With DFT (PBEsol), we obtain for Hf2TaTiO8 [Pm] a formation energy of -3.17 eV/atom. Calculations on CdMnSeTe [R3m] with DFT-LDA (remark: not the ground state; doubtful: it includes the strain energy of another functional's geometry) yield a formation energy of -0.07 eV/atom. Calculations on Zr3Co2Ni2Si5 [Pmm2] (in the unit cell of Ti3Co2Ni2Si5) with AM05 yield a D(E) averaged from about 0.4 eV below to about 0.4 eV above E_F of 0.351 states/eV per atom. Calculations on germanium dioxide (GeO2) [Pccn] (biaxially strained by +4.5% in the (001) plane) with PET-OMAD-S+D3(BJ) (machine-learned potential) yield a ΔE vs. the undeformed cell of 25.76 meV per atom and an avg. in-plane stress (+ = tension) of 6.130 GPa. With Stillinger-Weber (force field), we obtain for CdHg2Zn2Te5 [Imm2] a bulk modulus of 47 GPa. Calculations on AlN [F-43m] (-2% biaxial strain in the (111) plane) with vdW-DF-C09 yield a calculated min. direct gap of 4.369 eV. In the lab, AlN (F-43m) shows a smallest direct gap of 5.93 eV (film, spectroscopic ellipsometry). Calculations on cubic Ba2BiTaO6 [Fm-3m] with HSE06@PBE yield a calculated E_gap of 3.87 eV. Experimentally, Ba2BiTaO6 (R-3) has a band gap of 3.2 eV (film, 40 nm, optical absorption). With EAM (force field), we obtain for Fe2PtNi5 [Pmmm] a mean atomic volume of 11.3 Å3/atom. With GFN1-xTB (tight binding), we obtain for ZrSi3C4 [Pm] (P = 3 GPa) (remark: doubtful: it relaxed to a cell whose proportions differ from the given one's by over 8%) a mean atomic volume of 13.8 Å3/atom. Calculations on layered hexagonal scandium nitride with PET-OMat-S (machine-learned potential) yield a mean atomic volume of 13.6 Å3/atom. In the lab, ScN (Fm-3m) shows a volume of 10.94 Å³/atom (diffraction). With r²SCAN+D3(BJ), we obtain for TaSnS4 [P-3m1] a formation energy of -0.72 eV/atom. Calculations on ordered AlSeCl0.5Br0.5 [Pmm2] (biaxially strained by +1.2% in the (001) plane) with PBE0 yield a calculated E_gap of 2.85 eV. With MACE-MPA-0 (machine-learned potential), we obtain for Mo2RhNiAl4 [R-3m] a mean atomic volume of 13.8 Å3/atom. With revPBE, we obtain for half-Heusler MnPdSb [F-43m] a magnetic moment per atom of 1.37 μB per atom. Experimentally, MnPdSb (F-43m) has a saturation moment per atom of 1.32 μB (C1b). With MACE-MPA-0 (machine-learned potential), we obtain for ordered Mg0.25Cd0.125Zn0.625O [Cm] (biaxially strained by +0.5% in the (001) plane) a mean atomic volume of 12.9 Å3/atom. Calculations on Cs2Sn2Cl5Br [Cmmm] with DFT (PBEsol) yield a mean atomic volume of 34.3 Å3/atom. Calculations on ordered GaAs0.6Sb0.4 [Imm2] with PBE0 yield a calculated E_gap of 1.01 eV. Experimentally, GaAs0.6Sb0.4 (alloy, F-43m) has a band gap of 0.95 eV (298 K, E0 transition; flash-evaporated films and bulk samples, optical measurement). Calculations on TaMoN [P3m1] with DFT (PBEsol) yield a D(E) averaged from about 0.2 eV below to about 0.2 eV above E_F of 0.611 states/eV per atom, an average Fermi velocity of 5.592 10⁵ m/s, a Drude ħω_p (rms average over x, y and z) of 6.676 eV, a Drude plasma frequency for light polarized in the basal plane of 6.375 eV, a Drude plasma frequency for light polarized along c of 7.241 eV and a directionally averaged resistivity–mean free path product of 6.773 10⁻¹⁶ Ω m². With r2SCAN meta-GGA, we obtain for YNbCoAu [Amm2] (ε_[001] = -0.75%, uniaxial) a lattice parameter a of 4.015 Å, a cell length b of 3.372 Å, a cell length c of 11.07 Å, a mass density of 9.697 g cm⁻³, an average nearest-neighbour interatomic distance of 2.655 Å and a shortest center-to-vertex distance in the Y coordination polyhedron of 2.621 Å. With HSE06@PBE, we obtain for indium arsenate (InAsO4) [P3_121] (+2.4% (0001) biaxial strain, out-of-plane dimension fixed) a calculated E_gap of 4.22 eV. Calculations on PtAgCuAl [Pmmm] (ε_[010] = +1.6%, uniaxial) with SevenNet-l3i5 (machine-learned potential) yield a ΔE vs. the undeformed cell of 0.895 meV per atom and a σ (uniaxial, tension positive) of 1.234 GPa. With PBE0@PBE, we obtain for vacancy-ordered double perovskite rubidium hexabromostannate (biaxially strained by +1.5% in the (110) plane) a calculated E_gap of 3.00 eV. With DFT (PBE), we obtain for MgVO2S [P4/mmm] a D(E) averaged from about 0.2 eV below to about 0.2 eV above E_F of 0.257 states/eV per atom and a largest on-site spin moment of 1.017 Bohr magnetons. Calculations on fluorite-type Al2Cu [Fm-3m] (at 5 GPa) with DFT (PBEsol) yield a mean atomic volume of 14.9 Å3/atom. In experiments on Al2Cu (I4/mcm) at ambient pressure, the volume is 14.96 Å³/atom (diffraction).